DFT results

When the Fe-Co-Ni compound Fe$_{2}$CoNi$_{2}$ (space group R$\bar{3}$m) (ε$_{biax}$ = -0.75% in the (0001) plane) is calculated with PBEsol, the net magnetic moment μ is 1.5 μB per atom.
When titanium indium aluminum carbide (Ti$_{6}$InAlC$_{2}$) (space group P4/mmm) is calculated with PBEsol (remark: without LO-TO splitting), the highest-frequency Γ mode without LO–TO splitting is 687 cm-1.
We ran MACE-MPA-0 (machine-learned potential) on tantalum niobium titanium carbide (TaNb$_{2}$TiC$_{3}$) (space group R3m) and found that its Voigt–Reuss–Hill shear modulus is 43.79 GPa, its Young's modulus (Voigt–Reuss–Hill average) is 123.7 GPa, its elastic stiffness coefficient c$_{11}$ is 453.6 GPa, its elastic stiffness coefficient c$_{12}$ is 173.0 GPa, its elastic stiffness coefficient c$_{13}$ is 149.6 GPa and its elastic stiffness coefficient c$_{33}$ is 315.8 GPa.
When WMo2S6 (space group P3m1) (-1% uniaxial strain along [11-20]) is calculated with GFN1-xTB (tight binding) (remark: doubtful: it relaxed to a cell whose proportions differ from the given one's by over 8%), the conduction-band effective mass is 0.86 mₑ.
When Ti$_{2}$CSi (space group R$\bar{3}$m) is calculated with PET-OMat-S (machine-learned potential) (remark: without LO-TO splitting), the highest-frequency Γ mode without LO–TO splitting is 630 cm-1.
We ran r2SCAN on titanium nitride (TiN) (space group P6$_{3}$/mmc) and found that its mean atomic volume is 11 Å^3/atom. Experimentally, TiN (Fm-3m) has a volume of 9.49 Å³/atom (diffraction).
We ran PBE on SnGePb$_{3}$ (space group Cm) and found that its near-Fermi-level density of states (DOS, window half-width ≈ 0.2 eV) is 0.236 states/eV per atom.
We ran PBE+D3(BJ) on ordered SnS$_{0.5}$Se$_{1.5}$ (space group P3m1) (pressure: 6 GPa) and found that its length of lattice vector a is 3.719 angstrom, its c lattice constant is 10.96 angstrom, its crystal density is 6.405 g cm⁻³, its avg. NN distance r$_{NN}$ is 2.644 angstrom, its minimum first-shell coordination distance d$_{min}$ of Sn is 2.585 angstrom and its longest Sn bond length in the first coordination shell is 2.679 angstrom.